| crystal | space group | method | remark | result | observed |
|---|---|---|---|---|---|
| half-Heusler CoTiSb | - | r2SCAN+D3 | - | longitudinal sound velocity 6.02 km/s; S-wave velocity VS 3.39 km/s; T_Debye 441 K | longitudinal speed of sound 5.691 km/s (half-Heusler, ceramic), transverse speed of sound 3.237 km/s, Debye temperature 416 K (polycrystal, from elastic constants, from speeds of sound) |
| Ta2Mn3O8 | I41/a | revPBE+D3 | D3 may have made this false; in its own antiferromagnetic order | net spin moment 0.00 Bohr magnetons per atom | - |